{"formula": "GeInGaS4", "sg": "I-4m2", "xc": "PET-MAD-S 1.6 (machine-learned potential)", "mean atomic volume [Å^3/atom]": 20.2}
{"formula": "ordered PbS₀.₅Se₀.₅", "sg": "R3̄m", "xc": "LDA", "remark": "without LO-TO splitting", "highest Γ-point phonon frequency [cm⁻¹]": 193}
{"formula": "hcp lutetium", "xc": "r2SCAN", "mean atomic volume [Å^3/atom]": 29.1, "expt.": "volume 29.69 Å³/atom (diffraction)"}
{"formula": "Al₂TaTi", "sg": "Pmmm", "case": "external pressure of 6 GPa", "xc": "PBEsol", "lattice parameter a [Å]": 2.779, "unit-cell parameter b [Å]": 4.013, "cell length c [Å]": 5.533, "crystal density [g cm⁻³]": 7.608, "mean nearest-neighbour (NN) spacing [Å]": 2.752, "shortest center-to-vertex distance in the Al coordination polyhedron [Å]": 2.737}
{"formula": "GeBiSbS₄", "case": "two-dimensional structure", "xc": "PBE", "mean nearest-neighbour (NN) spacing [Å]": 2.685, "distance between the outermost atomic planes [Å]": 10.18, "lattice parameter a [Å]": 3.922, "average first-shell bond length around the S site [Å]": 2.846}
{"formula": "zinc metagermanate", "sg": "C2/c", "xc": "PBEsol", "computed E_g (direct) [eV]": 2.209}
{"formula": "YLuSbBi", "sg": "R3m", "case": "on the lattice of YLuAsBi", "xc": "r2SCAN", "mean density of states in a window of roughly ±0.2 eV centred on E_F [states/eV per atom]": 0.127}
{"formula": "NiCoFe₂", "sg": "Cm", "case": "external pressure of 10 GPa", "xc": "r2SCAN", "computed band gap E_g [eV]": 0.00}